Calculated properties

formula; space group; system; theory; remark; result; lab value
B4SbP3; P-43m; +3% biaxial strain in the (110) plane, other dimensions held; PET-OMat-S (machine-learned potential); -; "strain-induced change in total energy 24.56 meV atom⁻¹; mean in-plane stress σ∥ (positive = tensile) 9.366 GPa"; -
trigonal CdMnS₂; P-3m1, No. 164; -; GGA-PBEsol; not the ground state; average volume per atom 18.3 Å³ per atom; -
orthorhombic Ti₂PdSi₃; C222, No. 21; on the lattice of Ti2GeSi3; GGA-PBE; -; N(E) within ~0.4 eV of EF 0.745 states/eV per atom; -
cubic AlN; Fm-3m, No. 225; -; GGA-PBEsol; -; calculated direct band gap 5.670 eV; AlN (F-43m): smallest direct gap = 5.93 eV (film, spectroscopic ellipsometry)
trigonal W₃VS₆Se₂; P3m1, No. 156; -; r²SCAN; -; calculated band gap 0.00 eV; -
Na2Au2SeTe; P4mm; -; GGA-PBEsol; doubtful: it includes the strain energy of another functional's geometry; formation energy per atom -0.40 eV atom⁻¹; -
hexagonal AlCu; P-6m2, No. 187; +1% uniaxial strain along [1-100]; r²SCAN; -; "N(E) within ~0.2 eV of EF 0.222 states/eV per atom; average Fermi velocity 8.634 10⁵ m/s"; -
TiTa2NbC4; C2/m; -; AM05; doubtful: it includes the strain energy of another functional's geometry; formation energy per atom -0.73 eV atom⁻¹; -